Sb2CNS3F11 (P-1): calculated and measured properties

Volume: measured: 17.04 Å³/atom (123 K, diffraction) | calculated: r2SCAN+rVV10 16.08 Å³/atom